DFT results

As5 Ga5 In1 P1 (space group P2), Se_As (site 3 of 3), 1 out of 10 / r2SCAN+D4 / calculated maximum gap around the Fermi energy 0.803 eV / calculated energy of the lowest unoccupied state relative to the highest occupied state 0.000 eV
Lu2 Mo1 O6 (space group I4̄2m), Sc_Lu, 1 out of 8 / HSE06 hybrid DFT / calculated maximum gap around the Fermi energy 5.003 eV / calculated energy of the lowest unoccupied state relative to the highest occupied state 5.003 eV
Be1 Br4 Cu2 (space group I4̄2m) / evGW@r2SCAN / calculated maximum gap around the Fermi energy 4.131 eV / calculated energy of the lowest unoccupied state relative to the highest occupied state 4.131 eV
Al1 Ga3 P2 Sb2 (space group Cmm2) / N12 / calculated maximum gap around the Fermi energy 0.403 eV / calculated energy of the lowest unoccupied state relative to the highest occupied state 0.403 eV
Cd5 Pb3 S6 Te2 (space group Cm) / HSE06 hybrid DFT / calculated maximum gap around the Fermi energy 1.685 eV / calculated energy of the lowest unoccupied state relative to the highest occupied state 1.685 eV
2H-tungsten diselenide (space group P6₃/mmc) / DD-r2SCANH / calculated maximum gap around the Fermi energy 1.476 eV / calculated energy of the lowest unoccupied state relative to the highest occupied state 1.476 eV [measured: band gap = 1.25 eV (an indirect gap, at an unstated temperature)]
ordered AlP₀.₄Sb₀.₆ (space group I4̄m2), Cuᵢ×, periodic cell with 50 atoms / DFT (PBEsol) / calculated maximum gap around the Fermi energy 0.614 eV / calculated energy of the lowest unoccupied state relative to the highest occupied state 0.000 eV
titanite-type CaGe2O5 (space group C2/c), Re substituting for Ca, 16.7% Re / DD-RSH-CAM / calculated maximum gap around the Fermi energy 2.313 eV / calculated energy of the lowest unoccupied state relative to the highest occupied state 1.810 eV / total spin moment m_s of the cell 3 μ_B
Mo3 S2 Se4, two-dimensional (2D) nanosheet / HSE06 hybrid DFT / calculated maximum gap around the Fermi energy 2.044 eV / calculated energy of the lowest unoccupied state relative to the highest occupied state 2.044 eV
CuSiO₃ (copper metasilicate) (space group Pmma), Ag_Cu, 1 out of 8 / LDA+U (remark: not the ground state; doubtful) / calculated maximum gap around the Fermi energy 1.169 eV / calculated energy of the lowest unoccupied state relative to the highest occupied state 0.520 eV [measured: undoped CuSiO3 (dehydrated dioptase, R-3): band gap = 3.52 eV (powder, 300 K, UV-VIS reflectance)]
Hg1 S1 Te1 Zn1 (space group P3m1), Va_Te× (site 3 of 3), periodic cell with 36 atoms / r2SCAN meta-GGA / calculated maximum gap around the Fermi energy 0.783 eV / calculated energy of the lowest unoccupied state relative to the highest occupied state 0.783 eV
Mg2ZnS3 (space group Cc), Sb substituting for Mg (site 2 of 2), 1 in 12 / HSE06 hybrid DFT / calculated maximum gap around the Fermi energy 1.240 eV / calculated energy of the lowest unoccupied state relative to the highest occupied state 1.240 eV / total spin moment m_s of the cell 1 μ_B / max. atomic spin moment m_s 0.338 μ_B
wurtzite-stannite Cu₂HgSiSe₄, Nb_Si, 1 out of 4 / HSEsol (remark: doubtful) / calculated maximum gap around the Fermi energy 0.651 eV
Ge1 In2 O6 Zn1 (space group R3) / DSH / calculated maximum gap around the Fermi energy 4.369 eV / calculated energy of the lowest unoccupied state relative to the highest occupied state 4.369 eV
O1-nickel dioxide (space group P3̄m1), Zn_Ni, 5.56% Zn doping / HSE06+D3(BJ) (remark: doubtful) / calculated maximum gap around the Fermi energy 1.101 eV
Al3 P2 Sb1 (space group P4̄m2) / r2SCAN+D3(BJ)+SOC / calculated maximum gap around the Fermi energy 0.743 eV / calculated energy of the lowest unoccupied state relative to the highest occupied state 0.743 eV
Al2GeSiO7 (space group Cc), neutral O vacancy (site 3 of 7), 44-atom cell / DD-r2SCANH / calculated maximum gap around the Fermi energy 6.436 eV / calculated energy of the lowest unoccupied state relative to the highest occupied state 6.436 eV
β-bismuth niobate / HSE06 hybrid DFT / calculated maximum gap around the Fermi energy 3.967 eV / calculated energy of the lowest unoccupied state relative to the highest occupied state 3.967 eV [measured: band gap = 3.36 eV (powder, diffuse reflectance)]
GaAl6NP6 (space group Cm) / HSEsol / calculated maximum gap around the Fermi energy 1.540 eV / calculated energy of the lowest unoccupied state relative to the highest occupied state 1.540 eV
Cs2 F4 O2 W1 (space group C2/m), N_O, 1 out of 8 / HSE06 hybrid DFT / calculated maximum gap around the Fermi energy 2.440 eV / calculated energy of the lowest unoccupied state relative to the highest occupied state 2.440 eV / total spin moment m_s of the cell 1 μ_B / max. atomic spin moment m_s 0.674 μ_B
CdIn₂O₄ (cadmium indate) (space group I4₁/amd), Sr_Cd, 1 out of 4 / HSE06 hybrid DFT / calculated maximum gap around the Fermi energy 2.671 eV / calculated energy of the lowest unoccupied state relative to the highest occupied state 2.671 eV
ordered Sn₀.₁₈₇₅Si₀.₃₁₂₅Ge₀.₅ (space group I4̄), Ga_Si (site 2 of 3), 1 out of 10 / HSE06 hybrid DFT / calculated maximum gap around the Fermi energy 0.707 eV / calculated energy of the lowest unoccupied state relative to the highest occupied state 0.000 eV
S1 Sb2 Sn2 Te4 (space group P3̄m1), Se_Te (6-fold site), 1 out of 16 / TPSSh / calculated maximum gap around the Fermi energy 0.425 eV / calculated energy of the lowest unoccupied state relative to the highest occupied state 0.425 eV
Al2 Ga2 N1 P3 (space group P1), Ga_P× (site 2 of 3), periodic cell with 32 atoms / HSE06 hybrid DFT / calculated maximum gap around the Fermi energy 0.352 eV / calculated energy of the lowest unoccupied state relative to the highest occupied state 0.352 eV
Zn3Se2Te (space group I-4m2) / DD-PBE0 / calculated maximum gap around the Fermi energy 1.964 eV / calculated energy of the lowest unoccupied state relative to the highest occupied state 1.964 eV
Ga1 Pd2 Sb1 Ti2 (space group I4̄2d) / HSE06 hybrid DFT / calculated maximum gap around the Fermi energy 0.858 eV / calculated energy of the lowest unoccupied state relative to the highest occupied state 0.858 eV
C₆NH₆Br₃ (space group P2₁/m), S_Br (site 1 of 3), 1 out of 6 / HSE06@PBE / calculated maximum gap around the Fermi energy 2.630 eV / calculated energy of the lowest unoccupied state relative to the highest occupied state 1.393 eV / total spin moment m_s of the cell 1 μ_B / max. atomic spin moment m_s 0.302 μ_B
In3Ga2AlSb6 (space group P2), neutral O interstitial, 24-atom cell / TM / calculated maximum gap around the Fermi energy 0.285 eV / calculated energy of the lowest unoccupied state relative to the highest occupied state 0.285 eV
Cu1 F2 O3 W1 (space group P2₁/m), Ag_Cu, 1 out of 4 / HSE06 hybrid DFT (remark: doubtful) / calculated maximum gap around the Fermi energy 2.539 eV
BaTa₂O₆ (barium metatantalate) (space group C2/m), W_Ta, 1 out of 12 / DD-RSH-CAM (remark: doubtful) / calculated maximum gap around the Fermi energy 3.888 eV [measured: undoped BaTa2O6 (orthorhombic): band gap = 4.1 eV]
S1 Se1 Sn1 (space group R3m), Va_S× (site 2 of 2), periodic cell with 24 atoms / GW (G₀W₀@r2SCAN) / calculated maximum gap around the Fermi energy 1.188 eV / calculated energy of the lowest unoccupied state relative to the highest occupied state 1.188 eV [measured: S1 Se1 Sn1 (alloy, P-3m1): band gap = 1.59 eV (nanostructure, diffuse reflectance)]
Be1 Cd3 Se4 (space group P4̄3m) / HSE06 hybrid DFT / calculated maximum gap around the Fermi energy 2.069 eV / calculated energy of the lowest unoccupied state relative to the highest occupied state 2.069 eV